Simulation summary

ReNCl₄ (No. 79), pressurized to 6 GPa / r²SCAN+rVV10 / V/N 19 A^3/atom
CdTiTeO6 (P312) / DFT-r2SCAN / V/N 12 A^3/atom
Rb₂NaP (No. 194), +1.5% equibiaxial strain in (0001) / PET-OMAD-S (machine-learned potential) / V/N 34 A^3/atom
BaCF (C2/m), -1.2% biaxial strain in the (001) plane / BEEF-vdW / V/N 22 A^3/atom
ZrTaAs₂ (No. 187) / r²SCAN+rVV10 / V/N 19 A^3/atom
CuGaSe₂ (No. 156) / DFT (LDA) / V/N 21 A^3/atom; vs experiment: CuGaSe2 (I-42d): volume = 21.76 Å³/atom (293 K, diffraction)
Ag₃SbTe₄ (No. 12) / MS0 / V/N 26 A^3/atom
Ag₂ZnPbTe₄ (No. 121) / DFT-PBEsol / V/N 32 A^3/atom